Experimentally, ZrO2 (phase not stated) has a transverse speed of sound of 3.66 km/s (ceramic, sample density 5.70 g/cm3). DFT-PBEsol gives ZrO2 (space group P42/nmc) (remark: doubtful) a transverse sound velocity v<sub>t</sub> of the polycrystalline aggregate of 3.478 km/s and a θ<sub>D</sub>^el of 520.5 K.

GFN1-xTB (tight binding) predicts that BN (space group P63/mmc) (+2% biaxial strain in the (0001) plane) has a lowest optical phonon frequency at Γ (imaginary shown as negative) of 20.75 cm^-1.

As measured, ZrPtGe (Pnma) has a volume of 16.91 Å³/atom (295 K, diffraction). DFT-r2SCAN predicts that ZrPtGe (space group F-43m) has a volume per atom of 19.6 Å³ per atom.

DFT-PBEsol predicts that TiWVC<sub>2</sub> (space group R3m, #160) has an enthalpy of formation of -0.52 eV atom⁻¹.